Simulation summary

Compound; Symmetry; System; Theory; Calculated band gap [eV]; experimental value
Rb2KIrO6; No. 225; -; evGW0@PBEsol; 2.2; -
Mg3Cu3In; No. 166; in the Mg3Rh3In lattice; r2SCAN+SOC; 0.0; -
HfTi2GaB; No. 123; -; DFT (LDA); 0.0; -
SnSi3; No. 59; in the GeSi3 lattice; SCAN; 0.3; -
Rb2LiAlF6; No. 164; ε_biax = -1% in the (11-20) plane; DD-PBE0+SOC; 13.2; -
Zr2Ta2SiGe; No. 63; -; hybrid DFT (HSE06); 0.0; -
HfSnO4; No. 119; -; hybrid DFT (HSE06); 4.9; -
In6GaAlP8; R3m; -; hybrid DFT (HSE06); 1.4; -
NaSbTe2; No. 12; -; DFT (r2SCAN); 1.0; NaSbTe2 (alloy, Fm-3m): band gap 0.47 eV
YLuV2O8; No. 82; -; hybrid DFT (HSE06); 4.3; -
CsZnAs; No. 12; under 1 GPa pressure; hybrid DFT (HSE06); 1.8; -
CaCd2La; No. 225; -; DFT (LDA); 0.0; -